| formula | space group | system | method | result | experiment |
|---|---|---|---|---|---|
| Na2ReNCl4 | Imm2 | - | DFT-HSE06 | theoretical least direct gap 2.26 eV | - |
| Li<sub>5</sub>AsS<sub>4</sub>Cl<sub>2</sub> | Amm2 | - | DD-r2SCANH with spin-orbit coupling | theoretical band gap 4.11 eV | - |
| SrUO4 | Cmmm | temperature: 300 | DFT-r2SCAN | lattice thermal conductivity in its best direction at 300 K by the Boltzmann equation in r2SCAN 11.50 W/(m K); lattice thermal conductivity in r2SCAN at 300 K in the worst direction 4.46 W/(m K); ratio of the lattice thermal conductivity in r2SCAN at 300 K in the best direction to that in the worst 2.6; mean lattice thermal conductivity with one isotope of each element at 300 K by the Boltzmann equation in r2SCAN 7.18 W/(m K); mean width of the phonons, as a share of their frequency, in r2SCAN at 300 K 3.1 %; share of the heat-carrying phonons' scattering that is by four-phonon collisions at 300 K by the Boltzmann equation in r2SCAN 13 % | - |
| CdPb<sub>2</sub>F<sub>6</sub> | P-3m1 | - | DFT-HSE06 | theoretical least direct gap 5.56 eV | - |
| TaO<sub>2</sub>I | Cmcm | - | DFT-HSE06 | theoretical least direct gap 1.86 eV | - |
| WTi<sub>3</sub>C<sub>4</sub> | P4/mmm | - | DFT-r2SCAN | states at Fermi level 0.32 per eV per atom | - |
| Al<sub>4</sub>CoScSi | P4/mmm | - | DFT-PBEsol | resistivity at 300 K 12.8 μΩ cm | - |
| GaIr<sub>2</sub>Ge | P2<sub>1</sub>/m | - | DFT-PBEsol | volume 14.8 Å³ per atom | - |
| Bi<sub>4</sub>Pb<sub>3</sub>Ba | P4/mmm | - | r2SCAN+rVV10, from the optical spectrum | plasma energy of the free electrons 5.35 eV | - |
| tetragonal BaCN<sub>2</sub> | - | - | DFT-HSE06 | theoretical least direct gap 4.02 eV; density 4.50 g/cm³; energy above competing phases 31 meV/atom | BaCN2 (orthorhombic, Pn21a or Pnma): density = 3.11 g/cm³ (single crystal, X-ray density, X-ray diffraction) |
| InCsSiS<sub>4</sub> | I-4 | - | r2SCAN+rVV10 | theoretical least direct gap 3.57 eV | - |
| Cs2UO2Cl4 | C2/m | - | DFT-r2SCAN | net moment 0.00 μB per atom | - |
| Re<sub>3</sub>TlSe<sub>4</sub>Cl<sub>2</sub> | P-1 | - | r2SCAN+rVV10 | largest Brillouin figure n⁷p²/ρv 3371.5 10⁻⁹ m² s/kg; change of the mean refractive index with pressure 77.04 10⁻³ per GPa; largest stress-optic coefficient 47.31 per TPa; largest acousto-optic figure of merit for longitudinal sound 390.2 10⁻¹⁵ s³/kg | - |
| AlCs<sub>3</sub>Cl<sub>6</sub> | Fm-3m | - | DFT (LDA) | reflectance at 58.4 nm by TDDFT 6.4 %; reflectance at 30.4 nm by TDDFT 0.30 %; depth of absorption at 58.4 nm by TDDFT 12.7 nm; depth of absorption at 30.4 nm by TDDFT 167.1 nm; depth of absorption at 30.4 nm over that at 58.4 nm 13.2 | - |
| AuRbSe | Cmcm | - | r2SCAN+rVV10 | change of the mean refractive index with pressure 53.50 10⁻³ per GPa; largest stress-optic coefficient 42.28 per TPa; largest acousto-optic figure of merit for longitudinal sound 157.5 10⁻¹⁵ s³/kg; largest Brillouin figure n⁷p²/ρv 1172.1 10⁻⁹ m² s/kg | - |
| Lu2CdZn | Fm-3m | - | DFT-r2SCAN | energy of formation -0.33 eV per atom | - |
| RuZr<sub>5</sub>Sb<sub>2</sub> | I4/mcm | - | r2SCAN+rVV10 | net moment 0.00 μB per atom | - |
| RbKO | Pnma | - | DFT-r2SCAN | density 3.66 g/cm³; energy above competing phases 7 meV/atom; cohesive energy 2.59 eV/atom | - |
| MoVH<sub>3</sub> | P4/nmm | - | DFT-r2SCAN | largest atomic moment 1.36 μB; magnetisation 0.00 T; size of the spin polarisation at Fermi level 0.0 %; lead of parallel spins over the best other order -158.5 meV per magnetic atom | - |
| defect stannite Ga<sub>2</sub>ZnSe<sub>4</sub> | I-42m | - | DFT-HSE06 | theoretical band gap 2.09 eV | band gap = 2.32 eV (defective stannite, single crystal, 298 K, optical absorption) |
| ZnRa<sub>2</sub>N<sub>2</sub> | I4/mmm | - | r2SCAN+rVV10 | theoretical band gap 0.59 eV | - |
| CaBiS2I | C2/m | - | r2SCAN+rVV10 | volume 28.7 Å³ per atom | - |
| Be<sub>2</sub>C | Fm-3m | - | DFT-r2SCAN | net moment 0.00 μB per atom | - |
| BaAgSb | P63/mmc | - | r2SCAN+rVV10 | lowest optical vibration 58 cm⁻¹; highest vibration at Γ, with the longitudinal shift 159 cm⁻¹; frequency of Ba in step with its own copies 83 cm⁻¹ | - |